First-principles data

Crystal, Symmetry, System, measured, Method, Volume [Å³/atom]
CaZnTe₂, "R3̄m, no. 166", -, -, PET-OMat-S (machine-learned potential), 28.5
InGaN2, P3m1, P3m1 order with 50% unlike pairs, -, DFT-LDA, 13.1
LaLuO₃, "P3m1, no. 156", +1.6% (0001) biaxial strain, -, DFT (PBEsol), 14.3
defect chalcopyrite HgGa2S4, I-4, -1% uniaxial strain along [001], unstrained HgGa2S4 (I-4): volume = 22.21 Å³/atom (diffraction), DFT (PBEsol), 22.1